Simulation summary

With DFT-LDA, we obtain for a free-standing 2D crystal of SnSe (remark: doubtful: the k-points may have missed a band edge, or a crossing of bands) an ionization energy of 4.31 eV.
With PBE+D3(BJ), we obtain for monoclinic Sn2CdMgO4 (space group Pm) (at 12 gigapascals) a longest distance from Cd to its first shell of neighbours of 2.359 Å and a change in volume of -15.69 %.
With DFT (PBE), we obtain for rhombohedral AuK5Sb2 (space group R-3m) a volume of 38.0 Å³/atom.
With HSE06@PBE, we obtain for HfZrGe2O8 (space group I-4) (+1% biaxial strain in the (001) plane) a calculated smallest direct gap of 5.847 eV.
With EAM (force field), we obtain for tetragonal Co3Fe13 (space group P4/mmm) (biaxial ε∥ = +1.5%, (001) plane) an energy relative to the unstrained cell of 2.948 meV/atom and a mean in-plane stress, positive in tension of 2.741 GPa.
Calculations on orthorhombic AlGaAsSb (space group Pmm2) (-2% strain applied along the [100] axis) with DFT (PBE) yield a longest distance from Al to its first shell of neighbours of 2.654 Å and a mean transverse strain of 0.470 %.
Measurements on CdTe (F-43m) find a band gap of 1.5 eV (sphalerite, at Γ). With GW (G0W0 from PBE), we obtain for zinc-blende CdTe (space group F-43m) a calculated band gap of 1.35 eV.
Calculations on monoclinic MoWS2Se2 (space group Pm) with SevenNet-l3i5+D3(BJ) (machine-learned potential) yield a volume of 18.3 Å³/atom.
Measurements on TiO2 (I41/amd) find a smallest direct gap of 3.98 eV (anatase, experiment quoted from earlier work). Calculations on TiO2 (anatase) with DFT (PBE) yield a calculated smallest direct gap of 2.401 eV.
With DFT (PBE), we obtain for monoclinic NiPd2CoGe4 (space group Pm) a density of states within about 0.2 eV of the Fermi level of 0.366 states/eV per atom.
With MACE-MPA-0 (machine-learned potential), we obtain for hexagonal Zr3O (space group P6_322) (biaxial ε∥ = +1%, (10-10) plane) an energy relative to the unstrained cell of 2.484 meV/atom and a mean in-plane stress, positive in tension of 2.156 GPa.
Calculations on TiVSi4 (space group Amm2) with DFT (PBE) yield a density of states within about 0.2 eV of the Fermi level of 0.524 states/eV per atom.
With DFT (PBEsol), we obtain for KAsO2 (space group Pbcm) (+2% biaxial strain in the (100) plane, other dimensions held) a lowest optical phonon at the zone centre (negative if imaginary) of 34.49 cm⁻¹, a mean electronic relative permittivity of 3.172 and a long-wavelength refractive index (mean over directions) of 1.781.
Calculations on monoclinic MoW2S3Se3 (space group Cm) (biaxial ε∥ = -1.5%, (001) plane) with GFN1-xTB (tight binding) yield a volume of 17.6 Å³/atom.
With DFT-LDA, we obtain for SrPb3 (space group Pm-3m) (-3% biaxial strain in the (001) plane) (remark: doubtful) a density of states within about 0.2 eV of the Fermi level of 0.446 states/eV per atom and a mean Fermi velocity of 5.068 10⁵ m/s.
Calculations on AgScF4 (space group P4/mmm) (at 8 GPa) with r2SCANh yield a calculated smallest direct gap of 3.868 eV.
Calculations on hexagonal ReTaSe4 (space group P-6m2) (at 2 gigapascals) with PBE+D3(BJ) yield a lattice constant a of 3.353 Å, a lattice constant c of 12.07 Å, a density of 9.656 g/cm³, a mean distance to the nearest neighbour of 2.545 Å and a mean distance from the Ta site to its 6 nearest neighbours of 2.575 Å.
Calculations on cubic ReSTe (space group F-43m) with HSE06@PBE yield a calculated smallest direct gap of 1.184 eV.
With DFT (PBE), we obtain for hexagonal VNbN2 (space group P-6) (under biaxial strain of +3% in the (0001) plane, other dimensions fixed) a density of states within about 0.4 eV of the Fermi level of 0.211 states/eV per atom.
Calculations on cubic Pt2ZrLi (space group Fm-3m) (at 2 gigapascals) with r2SCAN meta-GGA yield a volume of 16.1 Å³/atom.
With r2SCAN meta-GGA, we obtain for NaCuO (space group I4/mmm) (+2% biaxial strain in the (001) plane) a calculated smallest direct gap of 1.684 eV.
With DFT (PBE), we obtain for ZrSiC2 (space group P63mc) a density of 4.429 g/cm³, a mean distance to the nearest neighbour of 1.983 Å, a lattice constant a of 3.313 Å, a lattice constant c of 11.30 Å and a mean distance from the Zr site to its 4 nearest neighbours of 2.158 Å.
Calculations on GeSnO4 (space group Pmn21) with DFT (PBEsol) yield an energy of formation of -1.74 eV/atom.
With PET-OMAD-S (machine-learned potential), we obtain for orthorhombic Cu6TaTi (space group Pmm2) an energy of formation of -0.03 eV/atom.